First-principles data

Within LDA, Sn4Cu3Au in No. 5 ((001) in-plane biaxial strain of -1%) is found to have a volume of 18.6 Å³ per atom. TiZrBa2O6 in No. 123 ((001) in-plane biaxial strain of +3%) was studied in PET-OMAD-S+D3(BJ) (machine-learned potential), where its volume equals 14.0 Å³ per atom. Within MACE-MPA-0 (machine-learned potential), Pt5Rh2Ru7 in No. 156 is found to have a volume of 14.5 Å³ per atom. Within PET-OMat-S (machine-learned potential), A15 Nb3Sb ([001] axis strained uniaxially by +0.8%) is found to have a volume of 18.9 Å³ per atom. Measurements on unstrained Nb3Sb (Pm-3n) find a volume of 18.24 Å³/atom (diffraction). Na6CS in Pmmm (at 3 GPa) was studied in PBEsol, where its volume equals 23.4 Å³ per atom. Within PBEsol, Nb2Pd3Se8 in No. 55 (1.5 GPa) is found to have a volume of 21.0 Å³ per atom. AlB3As4 in P-43m was studied in LDA, where its volume equals 15.4 Å³ per atom. Within PET-OMat-S (machine-learned potential), Ni3Co2Fe in No. 12 (5 GPa) is found to have a volume of 10.7 Å³ per atom. ordered Ba0.5Sr0.5O in No. 166 ((0001) in-plane biaxial strain of -1.5%) was studied in MACE-MPA-0 (machine-learned potential), where its volume equals 19.2 Å³ per atom. Pb2ZrNbO6 in R3m was studied in PBE, where its volume equals 14.2 Å³ per atom. ordered Hf0.5Zr0.5O2 in No. 115 ((001) in-plane biaxial strain of +1.5%) was studied in SevenNet-0 (machine-learned potential), where its volume equals 11.8 Å³ per atom. Within CHGNet 0.3.0 (machine-learned potential), M'-type TaDyO4 is found to have a volume of 12.6 Å³ per atom. In the lab, TaDyO4 (P2/c) shows a volume of 12.36 Å³/atom (diffraction).